Computed values

formula; symmetry; case; method; remark; result; measured
TiSiO4; P-6m2; ε_[1-100] = +3%, uniaxial; rigid-ion Morse (force field); -; average volume per atom 20 Å3/atom; -
L10 FeNi; -; biaxial ε∥ = +2%, (001) plane; LDA; -; magnetic moment per atom 1.6 μ_B/atom; unstrained Fe0.5Ni0.5 (alloy, Fm-3m): saturation moment per atom 1.65 μB (magnetisation)
Heusler MnNi2Ge; Fm-3m; external pressure of 2.5 GPa; PBEsol; -; "electronic density of states near the Fermi level (within about 0.2 eV) 0.673 states/eV per atom; mean Fermi velocity ⟨vF⟩ 3.973 10⁵ m/s; spin polarization around the Fermi energy -25.75 %; largest atomic spin magnetic moment 3.176 μB"; -
Nb4CO3; Pmmm; -; SevenNet-0 (machine-learned potential); without LO-TO splitting; highest optical phonon frequency at Γ 766 cm-1; -
La2Zn3Sb4; P-43m; at 1 GPa; PBEsol; -; "lattice parameter along the a axis 6.779 Å; crystal density 5.123 g/cm^3; average nearest-neighbor distance 2.907 Å; ⟨d⟩ from the La site to its 4 NNs 2.935 Å"; -
CuBiOTe; P4/nmm; (001) plane strained biaxially by +1%, remaining dimensions unchanged; PBE; doubtful; electronic density of states near the Fermi level (within about 0.2 eV) 0.105 states/eV per atom; -
Ti3NbCo8; R3m; -; PBE; doubtful: it includes the strain energy of another functional's geometry; formation energy -0.2 eV/atom; -
ScGa2AlN4; P-42m; -1% biaxial strain in the (001) plane; PBEsol; -; "direction-averaged hole mass mh (harmonic mean) 1.562 m_0; ΔE vs. the undeformed cell 1.612 meV atom⁻¹; average in-plane stress (tensile positive) -2.126 GPa"; -